- PbHgTe2 (R3m), +3.6% biaxial strain in the (0001) plane, other dimensions held: PBE+D3(BJ) m_h* (harmonic average over directions) 0.434 m_e, E(ε) − E(0) 16.76 meV atom⁻¹, avg. in-plane stress (+ = tension) 1.916 GPa
- orthorhombic AlB₂P₂As (Imm2), -3% uniaxial strain along [010]: GGA-PBEsol longest P bond length in the first coordination shell 2.020 Å, average Poisson strain 0.482 %
- cubic lead metasilicate (Pm-3m): r²SCAN mean atomic volume 10.1 Å^3/atom; vs expt.: PbSiO3 (P2/c): volume = 14.79 Å³/atom (diffraction)
- Pb3Ru2O7 (I4/mmm): GGA-PBE (remark: doubtful: it includes the strain energy of another functional's geometry) formation energy from the elements -0.92 eV/atom
- K2RhF6 (P-3m1): AM05 magnetic moment 0.11 Bohr magnetons per atom
- rock-salt AgCl (Fm-3m), started as rocksalt: GFN1-xTB (tight binding) mean atomic volume 21.7 Å^3/atom; vs expt.: volume = 21.33 Å³/atom (diffraction)
- tetragonal ordered Hf₀.₂₅Zr₀.₇₅O₂ (I-42m), -3.6% biaxial strain in the (001) plane: SevenNet-0 (machine-learned potential) E(ε) − E(0) 47.65 meV atom⁻¹, avg. in-plane stress (+ = tension) -18.42 GPa
- monoclinic ordered Sn₀.₅Ge₀.₅S₀.₂₅Te₀.₇₅ (Cm): GGA-PBE a 7.695 Å, lattice constant b 4.276 Å, lattice parameter c 14.28 Å, density 5.758 g cm⁻³, mean NN distance 2.824 Å, β angle of the conventional unit cell 101.8 degrees